{"compound": "BaCaTi2O6", "space_group": "P4/mmm", "system": "-1.6% uniaxial strain along [110]", "method": "DFT (PBE)", "volume [Å^3/atom]": 12.3}
{"compound": "ZrO2", "space_group": "P42/nmc", "system": "+2.4% uniaxial strain along [001]", "experiment": "unstrained ZrO2 (P42/nmc): volume = 11.13 Å³/atom (diffraction)", "method": "rigid-ion Morse (force field)", "remark": "doubtful: this method may have relaxed the cell to another structure than the given one", "volume [Å^3/atom]": 11.2}
{"compound": "K2AgFeF6", "space_group": "Fm-3m", "method": "DFT (PBE)", "remark": "not the ground state", "volume [Å^3/atom]": 16.7}
{"compound": "rock-salt SrO", "space_group": "Fm-3m", "system": "at 5 GPa", "experiment": "SrO (Fm-3m) at ambient pressure: volume = 17.19 Å³/atom (298 K, diffraction)", "method": "SCAN", "volume [Å^3/atom]": 16.4}
{"compound": "rutile SnO2", "space_group": "P42/mnm", "system": "+1.5% uniaxial strain along [100]", "experiment": "unstrained SnO2 (P42/mnm): volume = 11.97 Å³/atom (diffraction)", "method": "SevenNet-l3i5 (machine-learned potential)", "volume [Å^3/atom]": 12.7}
{"compound": "GaAlN2", "space_group": "P3m1", "system": "P3m1 order with 33% unlike pairs", "method": "DFT (PBE)", "volume [Å^3/atom]": 11.2}
{"compound": "W3MoO12", "space_group": "I4mm", "system": "+1.6% uniaxial strain along [001]", "method": "PET-OMat-S (machine-learned potential)", "volume [Å^3/atom]": 14.5}
{"compound": "Sb4Te3Se3", "space_group": "Cm", "system": "-2.25% biaxial strain in the (001) plane", "method": "PET-OMAD-S (machine-learned potential)", "volume [Å^3/atom]": 28.3}
{"compound": "Al3Ga2PAs4", "space_group": "R3m", "method": "PBE+D3(BJ)", "volume [Å^3/atom]": 22.4}
{"compound": "SrAgAs", "space_group": "P63/mmc", "experiment": "volume = 24.55 Å³/atom (diffraction)", "method": "DFT (PBE)", "volume [Å^3/atom]": 25.8}
{"compound": "ordered Mg0.5Cd0.5S", "space_group": "P3m1", "system": "-1% uniaxial strain along [1-100]", "method": "PET-OMat-S (machine-learned potential)", "volume [Å^3/atom]": 24.5}
{"compound": "BiMnO3", "space_group": "P4mm", "system": "at 6 GPa", "method": "SevenNet-0 (machine-learned potential)", "remark": "doubtful: it relaxed to a cell whose proportions differ from the given one's by over 8%", "volume [Å^3/atom]": 12.3}
{"compound": "beta1-NiZn", "space_group": "P4/mmm", "experiment": "volume = 12.19 Å³/atom (diffraction)", "method": "r2SCAN meta-GGA", "volume [Å^3/atom]": 11.6}
{"compound": "Hf2NbCr2C5", "space_group": "R3m", "system": "spins alternating (10-10) planes", "method": "DFT (PBE)", "volume [Å^3/atom]": 10.7}
{"compound": "pyrochlore Lu2Ge2O7", "experiment": "Lu2Ge2O7 (P41212): volume = 12.57 Å³/atom (diffraction)", "method": "MACE-MPA-0 (machine-learned potential)", "volume [Å^3/atom]": 11.0}
{"compound": "GePbCSn", "space_group": "R3m", "method": "r2SCAN meta-GGA", "volume [Å^3/atom]": 22.7}